## CaV2O6 (calcium metavanadate) (space group C2/m, #12)
rSCAN results
remark: doubtful: it includes the strain energy of another functional's geometry
formation energy: -2.82 eV/atom
observed: formation enthalpy -2329.3 kJ/mol (single crystal, 298 K)

## Heusler Co2GaMn, +2% biaxial strain in the (111) plane
r2SCAN results
volume: 11.8 Å³/atom

## ordered In0.75Al0.25P (space group R3m, #160)
DD-PBE0 results
theoretical band gap: 1.74 eV
observed: In0.75Al0.25P (alloy, P63mc): band gap 2.05 eV (nanostructure, 300 K, cathodoluminescence)

## wakefieldite (yttrium orthovanadate), +1.5% uniaxial strain along [001], other dimensions held
r2SCAN results
mean distance to the nearest neighbour: 1.814 Å
shortest distance from V to its first shell of neighbours: 1.716 Å
longest distance from V to its first shell of neighbours: 1.716 Å

## KBiW2O8 (potassium bismuth tungstate) (space group I-4, #82)
MACE-MPA-0 (machine-learned potential) results
lowest optical phonon at the zone centre (negative if imaginary): -45.70 cm⁻¹

## TaVGe (space group Fmmm), on the lattice of TaNbGe
r2SCAN results
remark: doubtful: two programs disagree under PBEsol
mean distance to the nearest neighbour: 2.587 Å

## AuCuRhZn (space group F-43m, #216)
HSE06 results
density of states within about 0.2 eV of the Fermi level: 0.150 states/eV per atom
mean Fermi velocity: 11.03 10⁵ m/s

## La2MgO6Si (space group I4/m, #87)
r2SCAN results
electron effective mass: 0.59 m_e

## RbBiTe2 (space group R-3m)
PBEsol results
density: 6.036 g/cm³
mean distance to the nearest neighbour: 3.263 Å
lattice constant a: 4.538 Å
lattice constant c: 25.43 Å
mean distance from the Te site to its 3 nearest neighbours: 3.142 Å

## L21 Fe2MnSi, +1.5% uniaxial strain along [001], other dimensions held
MS0 results
magnetic moment: 0.75 μB/atom
observed: unstrained Fe2MnSi (Fm-3m): saturation moment per atom 0.625 μB (isothermal magnetization at 100 K)

## Sc2Sn2Te5 (space group P-3m1, #164)
LDA results
lowest optical phonon at the zone centre (negative if imaginary): 34.84 cm⁻¹

## orthorhombic germanium monosulfide, -0.8% uniaxial strain along [001]
LDA results
remark: doubtful: it relaxed to a cell whose proportions differ from the given one's by over 8%; without LO-TO splitting
highest zone-center phonon: 313 cm-1

## CaIn5Li (space group P4/mmm, #123)
vdW-DF results
density of states within about 0.2 eV of the Fermi level: 0.487 states/eV per atom

## BaMgOS (space group P6_3mc, #186)
PBEsol+U results
remark: without LO-TO splitting
highest zone-center phonon: 631 cm-1

## B3InP4 (space group Cm, #8)
MACE-MPA-0 (machine-learned potential) results
volume: 14.5 Å³/atom

## AgTaO3 (silver tantalate) (space group C2/m, #12), -0.8% biaxial strain in the (010) plane
HISS results
theoretical band gap: 4.02 eV